Computed values

According to PBE, BiF3 [Pnma] has a volume of 14.8 Å³ per atom. In experiments on BiF3 (Fm-3m), the volume is 12.10 Å³/atom (295 K, diffraction).
At the PBE level, InGaBSb3 [Cm] shows a volume of 27.5 Å³ per atom.
According to r2SCAN, Sb2Ti2O7 [Fd-3m] has a volume of 12.0 Å³ per atom.
At the CHGNet 0.3.0 (machine-learned potential) level, Pb4Mg4S7Se [Cm] (-0.5% biaxial strain in the (100) plane) (remark: doubtful: it relaxed to a cell whose proportions differ from the given one's by over 8%) shows a volume of 27.8 Å³ per atom.
At the MACE-MPA-0 (machine-learned potential) level, tetragonal SrPbZrTiO6 [I-4] shows a volume of 13.5 Å³ per atom.
According to SevenNet-0 (machine-learned potential), NiCo2CuAl2 [P-4m2] has a volume of 14.3 Å³ per atom.
According to PBE, tetragonal Cr2Tl [I4/mmm] has a volume of 15.3 Å³ per atom.
At the WC level, ScAl [Fd-3m] shows a volume of 19.0 Å³ per atom.
At the PBEsol level, In2GeSiO7 [Cm] (+2% biaxial strain in the (001) plane) shows a volume of 12.6 Å³ per atom.
According to PET-MAD-S 1.6+D3(BJ) (machine-learned potential), tetragonal BaCaTi2O6 [P4/mmm] has a volume of 11.9 Å³ per atom.
At the PET-OMat-S (machine-learned potential) level, cubic IrPt [Pm-3m] shows a volume of 15.4 Å³ per atom.
According to PBE+D3(BJ), trigonal In3GaSe4 [P3m1] has a volume of 28.0 Å³ per atom.